Ba2CoIO3 [Cmcm] was studied in r2SCAN+U+rVV10, where its formation enthalpy equals -2.22 eV/atom.
CeFe2P2 [I4/mmm] was studied in r2SCAN+rVV10, where its average volume per atom equals 14.6 Å^3/atom.
GeNi2PRa [P4/nmm] was studied in r2SCAN, where its calculated electronic band gap equals 0.00 eV.
K2O11P4 [C2] was studied in DD-r2SCANH, where its bandgap difference (lowest direct − fundamental, DD-r2SCANH) equals 0.02 eV.
Within r2SCAN, CrLi3N2 [Ibam] is found to have a formation enthalpy of -0.63 eV/atom.
AgBi3Ca3Mn [Cc] was studied in r2SCAN+rVV10, where its transport spin polarization for the optimal current direction equals 0.0 %, its largest altermagnetic band splitting equals 0.00 eV, its mean altermagnetic band splitting equals 0.000 eV and its energy of the lowest non-altermagnetic order relative to the lowest altermagnetic order equals -0.7 meV per magnetic atom.
CoRh9 [C2/m] was studied in PBE, where its density equals 11.85 g/cm³, its formation energy with respect to competing phases equals 19 meV/atom, its cohesive energy equals 5.64 eV/atom and its density of states at the Fermi energy equals 1.31 per eV per atom.
Within r2SCAN, RhSi3Sr [I4mm] is found to have a calculated electronic band gap of 0.00 eV.
Within r2SCAN, sodium hexafluorophosphate (NaPF6) [P-31c] is found to have an average volume per atom of 12.3 Å^3/atom. Experiment gives NaPF6 (Fm-3m) a volume of 13.79 Å³/atom (diffraction).
Within r2SCAN+U, Fe5Ti3O12 [P1] is found to have a largest atomic magnetic moment of 3.89 Bohr magnetons, a volume magnetization μ0M of 0.67 T and an E(lowest non-FM order) − E(FM) of -57 meV per magnetic atom.
Within r2SCAN, AuGa3La [I4mm] is found to have a magnetic moment per atom of 0.00 μB per atom.
CaCo5Ga6 [P6/mmm] was studied in a learned potential, which relaxed it where DFT didn't, where its MLIP-optimized volume equals 14.33 Å^3/atom, its formation energy after relaxation with a machine-learned potential only equals -0.145 eV/atom and its energy above hull after MLIP-only relaxation equals 215 meV/atom.
Au2Mn6Sn [Cmcm] was studied in r2SCAN, where its density equals 9.60 g/cm³, its formation energy with respect to competing phases equals 59 meV/atom, its cohesive energy equals 3.47 eV/atom and its density of states at the Fermi energy equals 0.41 per eV per atom.
Within PBE, PbS4Sr3 [Pm-3m] is found to have a formation enthalpy of -1.77 eV/atom.
CsFeGeO4 [C2] was studied in r2SCAN, where its formation enthalpy equals -1.86 eV/atom.
Within r2SCAN+U, WMoF6 [P21/c] is found to have a largest atomic magnetic moment of 1.75 Bohr magnetons, a volume magnetization μ0M of 0.00 T and an E(lowest non-FM order) − E(FM) of -12 meV per magnetic atom.
BLaS3 [Pna21] was studied in PBE, where its magnetic moment per atom equals 0.00 μB per atom.
Within PBE, H5RhSr2 [I4mm] is found to have a calculated minimum direct energy gap of 0.74 eV.
Cu2Si2Y [I4/mmm] was studied in r2SCAN, where its density equals 5.80 g/cm³, its cohesive energy equals 4.88 eV/atom and its density of states at the Fermi energy equals 0.23 per eV per atom.
Within r2SCAN, CaCu5-type Co5La is found to have a density of 8.19 g/cm³ and a cohesive energy of 4.52 eV/atom. Experiment gives Co5La (P6/mmm) a density of 7.983 g/cm³ (CaCu5 type, X-ray density).
Within r2SCAN+U, CrLi2O3 [P2/c] is found to have a density of 3.27 g/cm³.
Ca6NiMn2N6 [R-3] was studied in r2SCAN+rVV10, where its magnetic moment per atom equals 0.00 μB per atom.
Within PBE, Ba3Hf4O11 [Cmmm] is found to have an average volume per atom of 14.7 Å^3/atom.
Li2SiF6 [R3] was studied in r2SCAN, where its magnetic moment per atom equals 0.00 μB per atom.